Simulation summary

* Mn$_2$Sb$_2$O$_5$ in P-3m1: rev-vdW-DF2 density 5.856 g/cm³, mean distance to the nearest neighbour 2.213 Å, lattice constant a 3.349 Å, lattice constant c 12.65 Å, mean distance from the Mn site to its 6 nearest neighbours 2.253 Å
* Zn3Pb5O8 in Imm2: DFT-PBEsol density 7.468 g/cm³, mean distance to the nearest neighbour 2.100 Å, lattice constant a 5.623 Å, lattice constant b 5.663 Å, lattice constant c 19.00 Å, mean distance from the Zn site to its 4 nearest neighbours 1.995 Å
* Hg$_6$Se$_3$TeS$_2$ in P2: DFT-r2SCAN density 8.221 g/cm³, mean distance to the nearest neighbour 2.487 Å, lattice constant a 7.567 Å, lattice constant b 4.390 Å, lattice constant c 10.01 Å, β of the conventional cell 97.43 °
* CsKCl2 in Cmcm: DFT-PBE density 2.682 g/cm³, mean distance to the nearest neighbour 3.193 Å, lattice constant a 4.454 Å, lattice constant b 21.90 Å, lattice constant c 6.169 Å, mean distance from the K site to its 5 nearest neighbours 3.087 Å
* CeOCl in Cmme: DFT-PBE density 5.504 g/cm³, mean distance to the nearest neighbour 2.638 Å, lattice constant a 5.747 Å, lattice constant b 5.793 Å, lattice constant c 6.944 Å, mean distance from the Ce site to its 4 nearest neighbours 2.369 Å [experiment: CeOCl (tetragonal, P4/nmm): density 5.5 g/cm³]
* ZrPbCO in P3m1: rev-vdW-DF2 density 7.147 g/cm³, mean distance to the nearest neighbour 2.182 Å, lattice constant a 3.752 Å, lattice constant c 6.220 Å, mean distance from the Zr site to its 4 nearest neighbours 2.181 Å
* PtGe in P63/mmc: DFT-PBE density 12.60 g/cm³, mean distance to the nearest neighbour 2.617 Å, lattice constant a 3.878 Å, lattice constant c 5.418 Å, shortest distance from Pt to another atom 2.617 Å
* Hf$_5$CB$_4$ in R-3m: DFT-PBEsol density 11.72 g/cm³, mean distance to the nearest neighbour 2.359 Å, lattice constant a 3.345 Å, lattice constant c 41.57 Å, mean distance from the B site to its 6 nearest neighbours 2.392 Å
* In$_3$As$_2$Sb in P3m1: DFT-PBEsol density 5.619 g/cm³, mean distance to the nearest neighbour 2.665 Å, lattice constant a 4.409 Å, lattice constant c 10.81 Å, mean distance from the In site to its 4 nearest neighbours 2.703 Å
* TiHfPb$_2$O$_6$ in P4mm: DFT-PBEsol density 9.279 g/cm³, mean distance to the nearest neighbour 2.070 Å, lattice constant a 3.998 Å
* Bi$_2$AuTl in P4/mmm: DFT-PBEsol density 13.05 g/cm³, mean distance to the nearest neighbour 3.310 Å, lattice constant a 4.762 Å, lattice constant c 4.598 Å, mean distance from the Au site to its 12 nearest neighbours 3.329 Å
* ZrVN2 in P-6m2: DFT-PBE density 6.828 g/cm³, mean distance to the nearest neighbour 2.150 Å, lattice constant a 2.982 Å, lattice constant c 5.376 Å, mean distance from the V site to its 6 nearest neighbours 2.115 Å
* ordered Ga$_2$Se$_{1.5}$Te$_{1.5}$ in P2/m: PBE+D3(BJ) density 6.369 g/cm³, mean distance to the nearest neighbour 2.633 Å, lattice constant a 6.744 Å, lattice constant b 3.890 Å, lattice constant c 9.136 Å, β of the conventional cell 102.2 °
* CaF2-type CoSi$_2$, +1.5% biaxial strain in the (001) plane: DFT-PBE density 4.914 g/cm³, mean distance to the nearest neighbour 2.329 Å, shortest distance from Si to its first shell of neighbours 2.329 Å, longest distance from Si to its first shell of neighbours 2.329 Å, strain normal to the (001) plane -1.823 % [experiment: unstrained CoSi2 (cubic, Fm-3m): density 4.9 g/cm³ (298 K)]
* RuSc$_3$C$_4$ in Immm: DFT-PBEsol density 5.252 g/cm³, mean distance to the nearest neighbour 1.872 Å, lattice constant a 3.278 Å, lattice constant b 4.466 Å, lattice constant c 12.26 Å, mean distance from the Ru site to its 4 nearest neighbours 2.187 Å [experiment: a = 3.311, b = 4.489, c = 12.385 Å (293 K, X-ray diffraction, on the paper's own axes)]
* SnCe$_2$O$_6$ in P-3m1: DFT-PBEsol density 7.321 g/cm³, mean distance to the nearest neighbour 2.248 Å, lattice constant a 3.752 Å, lattice constant c 9.210 Å, mean distance from the Sn site to its 8 nearest neighbours 2.236 Å
* Cu$_3$AsS$_4$ in P-43m: DFT-PBE density 3.462 g/cm³, mean distance to the nearest neighbour 2.287 Å, lattice constant a 5.737 Å, mean distance from the As site to its 4 nearest neighbours 2.215 Å [experiment: Cu3AsS4 (enargite, Pmn21): density 4.45 g/cm³ (specific gravity)]
* Al$_4$N$_2$PAs in Pm: DFT-PBEsol density 3.256 g/cm³, mean distance to the nearest neighbour 2.035 Å, lattice constant a 5.853 Å, lattice constant b 3.477 Å, lattice constant c 6.061 Å, β of the conventional cell 90.03 °
* Ir$_2$GdKSe$_6$ in P4/mmm: DFT-PBE density 7.326 g/cm³, mean distance to the nearest neighbour 2.660 Å, lattice constant a 4.809 Å, lattice constant c 10.34 Å, mean distance from the Se site to its 2 nearest neighbours 2.555 Å
* rock-salt HfN, -1.5% biaxial strain in the (001) plane: DFT-r2SCAN density 14.27 g/cm³, mean distance to the nearest neighbour 2.222 Å, shortest distance from Hf to its first shell of neighbours 2.222 Å, longest distance from Hf to its first shell of neighbours 2.269 Å, strain normal to the (001) plane 0.590 % [experiment: unstrained HfN (cubic, Fm-3m): density 13.8 g/cm³ (298 K)]
* NiWO4 in P2/c, spins alternating (100) planes: DFT-r2SCAN density 7.979 g/cm³, mean distance to the nearest neighbour 1.883 Å
* LiOsGe2O6 in Fm-3m: DFT-PBE density 6.341 g/cm³, mean distance to the nearest neighbour 2.061 Å, lattice constant a 7.715 Å, mean distance from the Ge site to its 12 nearest neighbours 2.728 Å
* InAgS$_2$ in Aem2: DFT-r2SCAN density 4.810 g/cm³, mean distance to the nearest neighbour 2.460 Å, lattice constant a 8.313 Å, lattice constant b 8.279 Å, lattice constant c 11.51 Å [experiment: InAgS2 (chalcopyrite, I-42d): density 5 g/cm³ (low-temperature form)]
* Sn$_2$PdAu in P-3m1: DFT-PBE density 10.21 g/cm³, mean distance to the nearest neighbour 2.799 Å, lattice constant a 4.212 Å, lattice constant c 5.727 Å, mean distance from the Pd site to its 8 nearest neighbours 2.799 Å